r2SCAN run on GeNi2SiZr in I4mm, tetragonal finished: lattice constant a = 3.793 Å, lattice constant c = 29.40 Å, density = 7.285 g/cm³, mean distance to the nearest neighbour = 2.404 Å
r2SCAN run on As2CaCu2 in P4/nmm, tetragonal finished: lattice constant a = 4.158 Å, lattice constant c = 10.21 Å, density = 5.969 g/cm³, mean distance to the nearest neighbour = 2.568 Å
r2SCAN run on Hg2TlAlCl4 in Cm finished: lattice constant a = 6.236 Å, lattice constant b = 13.33 Å, lattice constant c = 6.324 Å, density = 4.946 g/cm³, mean distance to the nearest neighbour = 2.537 Å, β of the conventional cell = 98.32 °
PBE+U run on Cs2F9KV2 in P63/mmc, hexagonal finished: lattice constant a = 6.272 Å, lattice constant c = 15.51 Å
r2SCAN run on ordered GaP0.4As0.2Sb0.4 in I-4m2, tetragonal finished: lattice constant a = 4.079 Å, lattice constant c = 28.84 Å, density = 5.045 g/cm³, mean distance to the nearest neighbour = 2.477 Å
r²SCAN+D3(BJ) run on C28H22O2S4 in P21/c, monoclinic, P = 2 GPa finished: lattice constant a = 10.22 Å, density = 1.633 g/cm³, mean distance to the nearest neighbour = 1.190 Å, shortest distance from C to its first shell of neighbours = 1.077 Å, longest distance from C to its first shell of neighbours = 1.436 Å, change in volume = -10.64 %; vs lab value: C28H22O2S4 (P21/c): a = 10.771, b = 5.514, c = 20.877 Å (single crystal, 293 K, single-crystal X-ray diffraction, on the paper's own axes)
HSE06 run on Rb3ScF6 in Fm-3m finished: lattice constant a = 9.331 Å, density = 3.396 g/cm³, mean distance to the nearest neighbour = 2.341 Å
r2SCAN run on pyrochlore-type scandium disilicate finished: lattice constant a = 9.301 Å, density = 4.261 g/cm³, mean distance to the nearest neighbour = 1.845 Å; vs lab value: a = 9.287 Å (powder, X-ray diffraction), density 4.28 g/cm³ (pyrochlore)
r2SCAN run on Cr3C2 in P4/mbm finished: lattice constant a = 5.208 Å, lattice constant c = 3.097 Å, density = 7.117 g/cm³, mean distance to the nearest neighbour = 1.939 Å, shortest distance from Cr to its first shell of neighbours = 2.114 Å, longest distance from Cr to its first shell of neighbours = 2.202 Å; vs lab value: Cr3C2 (orthorhombic, Pnma): density 6.7 g/cm³ (X-ray density)
r2SCAN run on Pb3SSe4Sn2 in R3m, rhombohedral, -1.5% biaxial strain parallel to (0001) finished: lattice constant a = 4.231 Å, lattice constant c = 53.43 Å, density = 7.260 g/cm³, mean distance to the nearest neighbour = 3.001 Å, shortest distance from Se to its first shell of neighbours = 2.993 Å, longest distance from Se to its first shell of neighbours = 3.074 Å
r2SCAN run on In2O4SiZn in C2/m, monoclinic, +1.5% biaxial strain parallel to (001) finished: lattice constant a = 13.14 Å, lattice constant b = 2.919 Å, lattice constant c = 5.186 Å, density = 6.506 g/cm³, mean distance to the nearest neighbour = 1.956 Å, shortest distance from In to its first shell of neighbours = 2.252 Å
r2SCAN run on Ni2Pt2W in C2/m, monoclinic finished: lattice constant a = 8.332 Å, lattice constant b = 3.732 Å, lattice constant c = 5.997 Å, density = 17.08 g/cm³, mean distance to the nearest neighbour = 2.595 Å, β of the conventional cell = 133.9 °
r2SCAN run on Al5InP3Sb3 in P3m1, trigonal, -1.6% biaxial strain parallel to (0001) finished: lattice constant a = 4.083 Å, lattice constant c = 20.75 Å, density = 3.924 g/cm³, mean distance to the nearest neighbour = 2.472 Å, shortest distance from In to its first shell of neighbours = 2.544 Å, longest distance from In to its first shell of neighbours = 2.699 Å
HSE06 run on ordered Sc0.25In0.25Al0.5N in Cmmm, orthorhombic, P = 3 GPa finished: lattice constant a = 6.114 Å, lattice constant b = 8.654 Å, lattice constant c = 3.079 Å, density = 5.500 g/cm³, mean distance to the nearest neighbour = 2.153 Å, shortest distance from Al to its first shell of neighbours = 2.164 Å
r²SCAN+rVV10 run on H8N2S2Si4 in C2/c, monoclinic, -2% biaxial strain parallel to (100) finished: lattice constant a = 15.01 Å, lattice constant b = 4.663 Å, lattice constant c = 12.46 Å, density = 1.646 g/cm³, mean distance to the nearest neighbour = 1.562 Å, shortest distance from N to its first shell of neighbours = 1.468 Å
r2SCAN run on Zr4NiGaN2 in P-6m2, +0.75% biaxial strain in the (0001) plane finished: lattice constant a = 3.287 Å, lattice constant c = 13.32 Å, density = 6.950 g/cm³, mean distance to the nearest neighbour = 2.413 Å, shortest distance from Ni to its first shell of neighbours = 2.667 Å, longest distance from Ni to its first shell of neighbours = 2.667 Å
r2SCAN run on Ti5CuAl4 in P4/mmm finished: lattice constant a = 2.809 Å, lattice constant c = 19.83 Å, density = 4.359 g/cm³, mean distance to the nearest neighbour = 2.774 Å
r2SCAN run on Pt5Zn3 in Cmmm, -1% uniaxial strain along [001] finished: lattice constant a = 7.420 Å, lattice constant b = 7.974 Å, lattice constant c = 3.933 Å, density = 16.72 g/cm³, mean distance to the nearest neighbour = 2.664 Å, shortest distance from Pt to its first shell of neighbours = 2.592 Å
r2SCAN run on Nb4Ni in Fmmm, orthorhombic finished: lattice constant a = 3.418 Å, lattice constant b = 4.314 Å, lattice constant c = 22.31 Å, density = 8.691 g/cm³, mean distance to the nearest neighbour = 2.652 Å
r²SCAN+rVV10 run on HfS3Se5Sn3 in P3m1, trigonal, +1% biaxial strain parallel to (0001) finished: lattice constant a = 3.789 Å, lattice constant c = 24.32 Å, density = 5.633 g/cm³, mean distance to the nearest neighbour = 2.648 Å, shortest distance from S to its first shell of neighbours = 2.562 Å, longest distance from S to its first shell of neighbours = 2.613 Å
HSE06 run on CdGaGeInN4 in I-4, tetragonal finished: lattice constant a = 4.835 Å, lattice constant c = 8.991 Å, density = 6.725 g/cm³, mean distance to the nearest neighbour = 1.959 Å, shortest distance from N to its first shell of neighbours = 1.862 Å, longest distance from N to its first shell of neighbours = 2.249 Å
r2SCAN run on BaCuZn2 in Cmcm, orthorhombic, uniaxial strain ∥ [100]: -0.75% finished: lattice constant a = 4.089 Å, lattice constant b = 11.78 Å, lattice constant c = 7.530 Å, density = 6.075 g/cm³, mean distance to the nearest neighbour = 2.678 Å, shortest distance from Zn to its first shell of neighbours = 2.515 Å
r2SCAN run on Hf2RuGe2 in P4/mbm finished: lattice constant a = 6.419 Å, lattice constant c = 4.129 Å, density = 11.78 g/cm³, mean distance to the nearest neighbour = 2.568 Å
r²SCAN+D3(BJ) run on CH6N3O4Re in P-1, triclinic finished: lattice constant a = 4.874 Å, lattice constant b = 7.637 Å, lattice constant c = 8.404 Å, density = 3.467 g/cm³, mean distance to the nearest neighbour = 1.275 Å, longest distance from O to its first shell of neighbours = 2.144 Å; vs lab value: a = 4.966, b = 7.719, c = 8.442 Å (single crystal, 100 K, single-crystal diffraction, on the paper's own axes)